* Ge2SbGaTe5 (P3m1): LDA formation energy -0.11 eV atom⁻¹
* trigonal ZrSnSSe3 (P3m1), +2% (0001) biaxial strain: GW (G0W0@PBE) calculated energy band gap 0.99 eV
* Na2O (Fm-3m), +2.4% biaxial strain in the (110) plane: GW (G0W0@LDA) calculated minimum vertical band gap 3.794 eV
* LaPd2Si (R-3m): SCAN (remark: doubtful: it includes the strain energy of another functional's geometry) formation energy -0.92 eV atom⁻¹
* tetragonal barium strontium hafnium oxide BaSrHf2O6 (P4/mmm), -1.5% (110) biaxial strain: PBEsol electron effective mass 0.45 m_e
* CsKPdBr4 (Pmmm), +4.5% shear strain between [100] and [010]: HSE06 calculated minimum vertical band gap 2.573 eV
* ZrTiO4 (I-4m2), -1% biaxial strain in the (001) plane: r2SCAN calculated energy band gap 2.89 eV [measured: unstrained ZrTiO4 (alloy, Pbcn): band gap = 3.65 eV (diffuse reflectance at room temperature)]
* Nb2TiMoS8 (Cm): LDA near-Fermi-level density of states (DOS, window half-width ≈ 0.4 eV) 0.369 states/eV per atom